Computed values

| Crystal | Symmetry | Case | Method | Remark | Average volume per atom [Å^3/atom] | expt. |
|---|---|---|---|---|---|---|
| PuRh3 | #221 | biaxial ε∥ = +2.4%, (111) plane | HSE06 hybrid DFT | doubtful: the cells may be in different spin or electronic states, so their differences needn't come from the stated change | 16.4 | unstrained PuRh3 (Pm-3m): volume = 16.51 Å³/atom (diffraction) |
| Si3GeSn2 | #156 | biaxial ε∥ = -1%, (0001) plane | GFN1-xTB (tight binding) | - | 25.2 | - |